DFT results

## ScInAl$_2$N$_4$ (space group P$\bar{4}$2m, No. 111)
PET-OMAD-S+D3(BJ) (machine-learned potential) results
bulk modulus K: 171 GPa

## YB$_6$ (space group Pm$\bar{3}$m, No. 221)
r²SCAN results
bulk modulus K: 179 GPa
experiment: bulk modulus = 165.9 GPa (cubic CaB6-type, 300 K, synchrotron X-ray diffraction in diamond anvil cell)

## Si (space group C2/m, No. 12)
PET-OMAD-S (machine-learned potential) results
bulk modulus K: 81 GPa
experiment: Si (diamond, Fd-3m): bulk modulus = 99 GPa

## In$_2$Al$_3$As$_4$Sb (space group R3m, No. 160)
PET-OMat-S+D3(BJ) (machine-learned potential) results
bulk modulus K: 60 GPa

## Al2NP (space group P3m1)
PBEsol results
bulk modulus K: 117 GPa

## LiInS$_2$ (space group P3m1, No. 156)
PET-MAD-S 1.6 (machine-learned potential) results
bulk modulus K: 37 GPa

## 2H-SiC (space group P6$_3$mc, No. 186)
LDA results
bulk modulus K: 229 GPa
experiment: SiC (β (cubic), F-43m): bulk modulus = 224 GPa

## LuAg$_2$GaO$_4$ (space group C2/m, No. 12)
SevenNet-0 (machine-learned potential) results
bulk modulus K: 122 GPa

## CoAuTl$_2$Al$_2$ (space group R$\bar{3}$m, No. 166)
MACE-MPA-0 (machine-learned potential) results
bulk modulus K: 44 GPa

## HfCd$_2$ (space group Fd$\bar{3}$m, No. 227), constrained to the HfZn$_2$ lattice
CHGNet 0.3.0 (machine-learned potential) results
bulk modulus K: 252 GPa

## CuPt-ordered InGaAs2 (space group R3m)
r²SCAN results
bulk modulus K: 62 GPa

## Mg$_3$ZnSe$_4$ (space group P$\bar{4}$3m, No. 215), constrained to the ZnCd$_3$Se$_4$ lattice
PET-OMat-S (machine-learned potential) results
bulk modulus K: 33 GPa

## Lu$_4$GaNbO$_{10}$ (space group Cc, No. 9)
SevenNet-0+D3(BJ) (machine-learned potential) results
bulk modulus K: 89 GPa

## GaTaO4 (space group P3121)
MACE-MPA-0 (machine-learned potential) results
bulk modulus K: 14 GPa

## As (space group Pm$\bar{3}$m, No. 221)
PET-MAD-S 1.6 (machine-learned potential) results
bulk modulus K: 73 GPa
experiment: As (R-3m): bulk modulus = 63.1 GPa (298 K)

## Ba$_2$InNbO$_6$ (space group P4/mmm, No. 123)
PET-OMAD-S (machine-learned potential) results
bulk modulus K: 142 GPa